When Sb (P6/mmm, hexagonal) is calculated with DFT-PBEsol, the cell volume per atom is 27.9 Å^3/atom. As measured, Sb (R-3m) has a volume of 30.21 Å³/atom (299 K, diffraction).

When AlGa<sub>2</sub>N<sub>3</sub> (R3, rhombohedral) is calculated with DFT (LDA), the conduction-band effective mass is 0.22 m₀.

We ran DFT-PBE on HfMnSi<sub>2</sub> (Immm, orthorhombic) and found that its magnetization M is 0.00 μB/atom.

When ordered Cd<sub>0.5</sub>Zn<sub>0.5</sub>S (P3m1, trigonal) (biaxial ε<sub>∥</sub> = +1.5%, (11-20) plane) is calculated with DFT (LDA), the conduction-band effective mass is 0.14 m₀.

When MnCoP (Pnma) (-2.25% biaxial strain in the (001) plane) is calculated with DFT-PBE, the unit cell dimension a is 5.747 Å, the b is 3.370 Å, the cell length c is 6.782 Å, the mass density is 7.324 g/cm³, the avg. NN distance r<sub>NN</sub> is 2.259 Å and the minimum distance from P to its nearest neighbors is 2.189 Å. Measurements on MnCoP (Pnma) find a = 5.96, b = 3.49, c = 6.717 Å (diffraction, on the paper's own axes).

When MnO<sub>4</sub>Rh<sub>2</sub> (Fd-3m, cubic) is calculated with PBE+U, the cell volume per atom is 11.9 Å^3/atom.

We ran WC on Ba<sub>2</sub>O<sub>6</sub>TiZr (Amm2, orthorhombic) and found that its conduction-band effective mass is 0.67 m₀.

We ran DFT-PBEsol on Al<sub>2</sub>GaSb<sub>3</sub> (I-4m2, tetragonal) and found that its mass density is 4.649 g/cm³, its avg. NN distance r<sub>NN</sub> is 2.662 Å, its unit cell dimension a is 4.356 Å, its cell length c is 18.41 Å and its avg. NN distance at the Sb site (4 neighbors) is 2.664 Å.

We ran DFT-r2SCAN on inverse perovskite Ba<sub>3</sub>OPb and found that its heat of formation is -1.58 eV per atom.

When β-tridymite O<sub>2</sub>Si (P6<sub>3</sub>/mmc, hexagonal) (uniaxial [0001] strain of +0.8%) is calculated with PET-OMAD-S (machine-learned potential), the cell volume per atom is 17.2 Å^3/atom. Experiment gives unstrained O2Si (P63/mmc) a volume of 15.23 Å³/atom (diffraction).

We ran DFT-r2SCAN on Au2AlPbO4 (P-6m2) (+3% biaxial strain in the (0001) plane) and found that its near-Fermi-level density of states (DOS, window half-width ≈ 0.4 eV) is 0.225 states/eV per atom.

When C14 TiZn2 (P63/mmc) is calculated with DFT-r2SCAN (remark: doubtful), the near-Fermi-level density of states (DOS, window half-width ≈ 0.4 eV) is 1.035 states/eV per atom.